Computed values

Formula & Space group & System & lab value & Functional & Mean atomic volume [Å^3/atom] \\
\hline
YScGa2N4 & I-4 & - & - & DFT (r2SCAN) & 14 \\
rock-salt ZrSe & Fm-3m & - & - & MACE-MPA-0 (machine-learned potential) & 21 \\
orthorhombic perovskite barium zirconium sulfide & - & ε_biax = +2% in the (100) plane & - & PET-OMAD-S (machine-learned potential) & 24 \\
Pb2HfTiO6 & R3m, #160 & - & - & DFT (PBEsol) & 13 \\
Co3Ni2Si10 & Immm, #71 & - & - & MS2 & 13 \\
W2CrO9 & Cmmm, #65 & - & - & DFT (PBE) & 15 \\
ordered Mg0.5Zn0.5O & R-3m, #166 & ε_biax = +0.75% in the (0001) plane & - & DFT (PBE) & 10 \\
TiNbO4 & Cmmm & -0.75% uniaxial strain along [100] & - & DFT (PBEsol) & 11 \\
WC-type tantalum arsenide & - & - & - & DFT (PBEsol) & 17 \\
ZrTaMn & Imma, #74 & ε_biax = -1% in the (010) plane & - & PET-OMAD-S (machine-learned potential) & 17 \\
zirconium monochloride & P63mc, #186 & - & ZrCl (R-3m): volume 22.37 Å³/atom (diffraction) & DFT (LDA) & 19 \\
ZrPtS4 & P2/m, #10 & +1% uniaxial deformation along [010] & - & PBE+D3(BJ) & 20 \\